formula & symmetry & system & experimental value & method & result \\
\hline
monoclinic zinc vanadium oxide ZnV$_{2}$O$_{6}$ & C2 & - & volume 11.07 Å³/atom (diffraction) & PET-OMAD-S (machine-learned potential) & volume per atom 14 A^3/atom \\
hexagonal W$_{3}$Se$_{2}$Te$_{4}$ & P$\bar{6}$m2 & -2.4% uniaxial strain along [0001], other dimensions held & - & rVV10 & elastic strain energy 2.718 meV/atom; uniaxial normal stress (compression negative) -1.527 GPa \\
monoclinic Sc-Co-Cu compound Sc$_{3}$CoCu$_{2}$ & P2/m & - & - & PBEsol & volume per atom 16 A^3/atom \\
orthorhombic molybdenum tungsten nitride Mo$_{3}$WN$_{2}$ & Pmm2 & +1% uniaxial strain along [001] & - & HSE06 & volume per atom 12 A^3/atom \\
1T-PtTe$_{2}$ & - & +1.5% shear strain between [1-100] and [11-20] & - & PET-MAD-S 1.6 (machine-learned potential) & lowest ω$_{opt}$(Γ) (< 0 if imaginary) 102.3 cm⁻¹ \\
cubic Nb-Ni compound NbNi$_{3}$ & Pm$\bar{3}$m & - & - & PBEsol & net spin moment 0.1 μB/atom \\
monoclinic Hf-Sc-Cu-Al compound HfSc$_{2}$Cu$_{3}$Al$_{6}$ & C2/m & - & - & r2SCAN+SOC & calculated electronic band gap 0.0 eV \\
rhombohedral cesium rubidium tin oxide CsRbSn$_{2}$O$_{3}$ & R$\bar{3}$m & - & - & r2SCAN+rVV10 & reciprocal of the direction-averaged inverse hole effective mass 0.239 m₀ \\